crystal; space group; case; method; remark; result; observed
CsCu2I3; Cmcm, no. 63; -; vdW-DF3-opt2; -; calculated direct band gap 1.80 eV; -
Li2Pt3B; P4332, no. 212; -; vdW-DF3-opt2; -; E_f -0.55 eV/atom; -
cubanite (CuFe2S3); Pnma, no. 62; -; HSE06+D3; D3 may have made this false; calculated energy band gap 1.76 eV; -
RbTiO(PO4); Pna21; -; optB86b-vdW; -; "isotropic shear modulus 52.1 GPa; isotropic Young's modulus 130 GPa; effective isotropic Poisson ratio 0.247; elastic tensor component C11 159 GPa; elastic tensor component C12 42.0 GPa; elastic tensor component C13 47.1 GPa"; -
L12 TiRh3; -; -; rVV10; -; E_f -0.61 eV/atom; -
B2 YMg; Pm-3m; -; r²SCAN+D4; -; "elastic tensor component C33 59.8 GPa; elastic tensor component C44 44.4 GPa; elastic tensor component C66 44.4 GPa"; C44 39 GPa
B1 KH; -; -; revPBE+D3; -; atomic volume 22.1 Å3/atom; volume 23.15 Å³/atom (diffraction)
perovskite PrScO3; -; -; vdW-DF2; 4f levels left out; calculated direct band gap 4.19 eV; band gap 4.74 eV
K2WO4; C2/m, no. 12; -; optB88-vdW; -; calculated direct band gap 4.82 eV; -
CaMg2Bi2; P-3m1, no. 164; -; DFT-HSE06; -; atomic volume 30.2 Å3/atom; volume 29.76 Å³/atom (diffraction)
Pd2TiIn; Fm-3m; -; optB88-vdW; -; m_spin(Ti) 0.00 μB; -
tiemannite (HgSe); -; -; revTPSS; without LO-TO splitting; highest Γ-point phonon frequency 111 cm^-1; highest zone-centre phonon 133 cm⁻¹ (90 K, Raman scattering)
cubic TlI; -; -; PBE+D3; -; ω_TO(Γ) 32.8 cm^-1; zone-centre TO phonon 53 cm⁻¹ (CsCl type, infrared absorption)
MgB4; Pnma; -; PBE0; -; calculated energy band gap 1.28 eV; -
Ta3N5; Cmcm, no. 63; -; r²SCAN+D4; -; maximum phonon frequency at Γ with the non-analytical term correction 961 cm^-1; -
potassium red bronze (KMo3O9); -; -; r²SCAN+U; -; atomic volume 13.8 Å3/atom; volume 13.59 Å³/atom (diffraction)
AuBe5-type ZrNi5; F-43m, no. 216; -; BEEF-vdW; -; E_f -0.32 eV/atom; formation enthalpy -209.9 kJ/mol (powder, calorimetry)
BaFe12O19; P63/mmc, no. 194; -; r²SCAN+U; -; "m_spin(Fe) 3.96 μB; m_spin(O) 0.38 μB"; ordered moment 4.27 μB (single crystal, for Fe, 4 K, single-crystal neutron diffraction)
magnesite (MgCO3); -; -; PBE+D3; -; E_f -2.09 eV/atom; formation enthalpy -1095.8 kJ/mol (298 K)
211 MAX phase Ta2AlC; -; -; HSEsol; without LO-TO splitting; highest Γ-point phonon frequency 705 cm^-1; -
rutile NiF2; -; -; PBE+U; -; calculated energy band gap 5.08 eV; band gap 9.0 eV
rhombohedral Bi; R-3m, no. 166; -; DFT (LDA); -; "longitudinal sound speed 2.60 km/s; transverse sound velocity 1.38 km/s; Debye temperature T_D 138 K"; longitudinal speed of sound 2.18 km/s (polycrystal, 293 K), transverse speed of sound 1.1 km/s (293 K, isotropic solid), Debye temperature 119 K (0 K)
ReB4; P63/mmc, no. 194; -; DFT-PBEsol; -; E_f -0.22 eV/atom; -
LaPO4; P21/c, no. 14; on the r2SCAN structure; G₀W₀@r²SCAN; -; calculated energy band gap 9.08 eV; band gap 8.7 eV